Calculated properties

Mn2SeTe (space group C222), +2% uniaxial strain along [001] | HSEsol | magnetization M 0.00 μB per atom
ordered CrZr0.5Ti0.5N2 (space group #25) | r2SCAN (remark: doubtful) | magnetization M 0.54 μB per atom
L10 iron palladium (space group #123), pressure: 1.5 GPa | AM05 | magnetization M 1.61 μB per atom; vs experiment: Fe0.5Pd0.5 (alloy, Fm-3m) at ambient pressure: saturation moment per atom = 1.604 μB
Mn3AlC (space group #221), spin-polarized, FM | r2SCAN | magnetization M 1.75 μB per atom; vs experiment: Mn3AlC (cubic perovskite, Pm-3m): saturation moment per atom = 0.75 μB